Computed values

Calculations on the CuPt-ordered InGaSb2 (11-20) surface (4.5 Å thick film) with GGA-PBE yield an ionisation energy of 4.78 eV.

Calculations on a substitutional Cl impurity at the Se site (Cl_Se) in 2H-tungsten diselenide (1-in-16 doping, with -0.5% equibiaxial strain parallel to (0001)) with HSE06 yield a calculated largest eigenvalue gap in the neighborhood of the Fermi level of 0.828 eV and a calculated energy gap between occupied and unoccupied states of 0.000 eV. In the lab, WSe2 (P63/mmc) shows a band gap of 1.2 eV (n-type).

With GGA-PBEsol, we obtain for the YAlSi (100) surface in Cmcm (4.0 Å thick film) an avg. NN distance rNN of 2.647 angstrom, a film thickness measured between the outermost atomic centers of 2.008 angstrom and a separation of the closest pair of atoms of 2.550 angstrom.

Calculations on a nanosheet of Sb2SeTe2 with LAK yield an EA of 3.90 eV.

Calculations on Ti3MoN2 in Imm2 with GGA-PBE (remark: doubtful: it includes the strain energy of another functional's geometry) yield a ΔHf of -1.06 eV per atom.

With PET-OMat-S (machine-learned potential), we obtain for the W2GeSi (11-20) surface in P-6m2 (9.4 Å thick film) a surface energy of 1.94 J/m^2.

Calculations on ellisite (Tl3AsS3) with GGA-PBE yield a V/N of 29.2 Å³/atom. As measured, it has a volume of 26.41 Å³/atom (diffraction).

Calculations on a neutral Se antisite on the Pb site (Se_Pb) in B1 lead selenide (32-atom host supercell) with GGA-PBE (remark: doubtful) yield a total spin magnetic moment of the cell of 0.189 Bohr magnetons and a maximum local spin moment of 0.061 Bohr magnetons.

With GGA-PBE, we obtain for TeSe3O12 in P-1 a ρ_calc of 5.280 g cm⁻³, an avg. NN distance rNN of 1.841 angstrom, an a of 4.912 angstrom, a b-axis lattice constant of 5.035 angstrom, a c of 7.076 angstrom and an average distance from Te to its 6 nearest neighbors of 1.950 angstrom.

With r2SCAN+D3(BJ), we obtain for the wurtzite cadmium oxide (11-20) surface (7.3 Å thick film) an ionisation energy of 6.11 eV.

Calculations on the CaFCl (11-20) surface in P63/mmc (3.9 Å thick film) with GGA-PBE yield an avg. NN distance rNN of 2.392 angstrom, a film thickness measured between the outermost atomic centers of 2.522 angstrom and a separation of the closest pair of atoms of 2.146 angstrom.

With LDA, we obtain for a substitutional Zn impurity at the Co site (Zn_Co) in orthorhombic cobalt ditelluride (1 of 8 replaced) a DOS near EF (about ±0.4 eV) of 0.703 states/eV per atom, a total spin magnetic moment of the cell of 0.000 Bohr magnetons and a maximum local spin moment of 0.000 Bohr magnetons.

With GGA-PBEsol, we obtain for a film with its surfaces parallel to the (001) planes of molybdenum (thickness ≈ 11 Å, W substituted for the outermost Mo) a workfunction of 4.26 eV.

Calculations on Pd in Fm-3m with GGA-PBEsol yield a longitudinal sound speed in the polycrystalline material of 4.750 km/s, a polycrystalline shear wave velocity of 2.061 km/s and a Debye temperature derived from elastic moduli of 284.0 K. Measurements on it find a longitudinal speed of sound of 4.68 km/s, a transverse speed of sound of 1900 m/s (fcc) and a Debye temperature of 273 K.

With PET-OMat-S (machine-learned potential), we obtain for Ga2SbP in P-4m2 a V/N of 25.2 Å³/atom.

Calculations on the (100) surface of PdNiSi2 in P21 (4.5 Å film) with MACE-MPA-0 (machine-learned potential) yield a surface energy of 0.88 J/m^2.

With GGA-PBEsol, we obtain for a neutral Li interstitial defect (Li_i) in ilmenite-type MgMnO3 (40-atom host supercell) (remark: doubtful) a total spin magnetic moment of the cell of 0.004 Bohr magnetons and a maximum local spin moment of 2.645 Bohr magnetons.

Calculations on CuPt-ordered GaAlAs2 in R3m with LDA yield a calculated minimum vertical band gap of 0.483 eV.

With GGA-PBEsol, we obtain for the Au2AgSn (11-20) surface in P-6m2 (4.2 Å thick film) a surface energy of 0.77 J/m^2.

Calculations on BeZn2Te3 in Imm2 with r²SCAN yield a V/N of 26.5 Å³/atom.

With GGA-PBEsol, we obtain for polar orthorhombic hafnium oxide in Pca21 a V/N of 11.0 Å³/atom. When HfO2 (P21/c) is measured, the volume is 11.53 Å³/atom (diffraction).

Calculations on a (001) slab of crocoite (lead chromate) (10.4 Å thick film) with AM05 (remark: doubtful: it includes the strain energy of another functional's geometry) yield a surface energy of 0.18 J/m^2.

Calculations on a neutral K monovacancy (V_K) (site 1 of 3) in K3TaNb2O9 in P4mm (30-atom host supercell) with GGA-PBEsol yield an average nearest-neighbor outward relaxation at the defect site of 0.018 angstrom and a largest atomic shift in the host crystal of 0.049 angstrom.

With r²SCAN, we obtain for the (010) surface of VCoSi in Pnma (8.8 Å film) a surface energy of 3.24 J/m^2.